intermetallic CrPb₂ (No. 180); DFT (r2SCAN); net magnetization: 1.46 μ_B/atom
Hg2Cd3Se3Te2 (R3m); DFT (PBEsol); volume per atom: 30.8 Å3/atom
Ba2ScTaO6 (P4/mmm), -0.5% uniaxial strain along [001]; DFT (PBEsol) (remark: doubtful); average high-frequency dielectric constant: 5.175; orientationally averaged refractive index in the long-wavelength limit: 2.275
AgCuZnGeTe4 (I-4), +2% biaxial strain in the (001) plane, other dimensions held; SevenNet-0 (machine-learned potential); E_strained − E_unstrained: 6.670 meV/atom; avg. in-plane stress (+ = tension): 1.709 GPa
intermetallic Sc₄Co (No. 87); DFT-LDA; N(E) within ~0.2 eV of EF: 1.265 states/eV per atom
ordered Ba₀.₂₅Sr₀.₇₅O (No. 65); vdW-DF2; formation enthalpy: -3.21 eV per atom
C₆H₁₂S₂ (No. 2); PET-OMAD-S+D3(BJ) (machine-learned potential) (remark: doubtful: it relaxed to a cell whose proportions differ from the given one's by over 8%); volume per atom: 9.4 Å3/atom
ordered Ga₀.₃₇₅Al₀.₆₂₅P₀.₈₇₅As₀.₁₂₅ (No. 160), biaxially strained by -1.5% in the (0001) plane; hybrid DFT (HSE06); calculated minimum vertical band gap: 2.883 eV; E_strained − E_unstrained: 6.562 meV/atom; avg. in-plane stress (+ = tension): -3.132 GPa
C₁₀H₁₀Au₂Cl₂N₂S₂ (No. 2); rVV10 (remark: doubtful); CBM effective mass: 4.07 m_0
Ti₃ZrNb₂GeSi₂ (No. 38); hybrid DFT (HSE06); calculated electronic band gap: 0.00 eV
In4P2BiSb (Pmm2); DFT (r2SCAN); mass per unit volume: 5.721 g/cm³; mean nearest-neighbor separation: 2.670 angstrom; lattice parameter a: 4.423 angstrom; b: 8.867 angstrom; lattice parameter c: 6.305 angstrom; average Bi-site bond length (4 nearest neighbors): 2.856 angstrom
In₄Al₂Sb₃As₃ (No. 115), in the unit cell of In₄Ga₂Sb₃As₃; PET-MAD-S 1.6 (machine-learned potential); Hill-averaged shear modulus GH: 25.75 GPa; E_Hill: 66.39 GPa; elastic stiffness constant C11: 90.68 GPa; elastic stiffness constant C12: 24.86 GPa; elastic stiffness constant C13: 41.05 GPa; elastic stiffness constant C33: 77.18 GPa
intermetallic Sc₆Zn₅Al (No. 65); PET-MAD-S 1.6 (machine-learned potential) (remark: without LO-TO splitting); top zone-centre optical mode: 294 cm^-1
NbN (Cmcm); MS0; volume per atom: 10.8 Å3/atom [experiment: NbN (Fm-3m): volume 10.47 Å³/atom (diffraction)]
C₅H₁₂N₂S (No. 14), pressure: 1 GPa; r2SCAN+D3(BJ) (remark: doubtful); CBM effective mass: 3.32 m_0
ordered Mg₀.₆Zn₀.₄Te (No. 8); DFT (PBEsol); mass per unit volume: 4.489 g/cm³; mean nearest-neighbor separation: 2.678 angstrom; lattice parameter a: 14.79 angstrom; b: 4.427 angstrom; lattice parameter c: 10.91 angstrom; lattice angle β of the conventional cell: 119.4 deg
intermetallic Pt₅Ga₃ (No. 55), [001] axis strained by -3%, remaining dimensions unchanged; r2SCAN+SOC; N(E) within ~0.4 eV of EF: 0.270 states/eV per atom
Ta₃SBr₇ (No. 8), uniaxial strain ∥ [010]: +3%; r2SCAN+D3(BJ); volume per atom: 25.4 Å3/atom
AlFeO3 (R-3c); DFT (r2SCAN); energy at which optical absorption first reaches 10 per micrometre: 2.322 eV; reflectance at 589 nm: 21.52 %; refractive index at a wavelength of 589 nm: 2.716; extinction coefficient at 589 nm: 0.183; refractive index at a wavelength of 193 nm: 1.695; extinction coefficient at 193 nm: 0.942
O (No. 63); HSE06+BSE; electron–hole binding energy of the lowest direct excitonic state: 1.566 eV; EX (lowest bright state): 0.705 eV; energy at which optical absorption first reaches 10 per micrometre: 0.581 eV
CsSe3 (P-1); DFT (r2SCAN); volume per atom: 36.5 Å3/atom
wurtzite InSb (No. 186), uniaxial strain ∥ [0001]: +1.2%; DFT (r2SCAN); lattice parameter a: 4.615 angstrom; lattice parameter c: 7.702 angstrom; mass per unit volume: 5.530 g/cm³; mean nearest-neighbor separation: 2.842 angstrom; shortest In–neighbor distance in the first coordination shell: 2.842 angstrom; maximum distance from In to its first-shell neighbors: 2.864 angstrom [experiment: InSb (P63mc): a = 4.571, c = 7.522 Å (nanostructure, X-ray diffraction); unstrained InSb (F-43m): density 5.77 g/cm³ (300 K)]
intermetallic Ni₃Co (No. 194); DFT (r2SCAN); net magnetization: 1.05 μ_B/atom [experiment: Ni3Co (Fm-3m): saturation moment per atom 0.9 μB (extrapolated to 0 K and infinite field, magnetic induction)]
Pb2NiO3F (P4/nmm); DFT-LDA (remark: doubtful: the cells may be in different spin or electronic states, so their differences needn't come from the stated change); N(E) within ~0.4 eV of EF: 0.372 states/eV per atom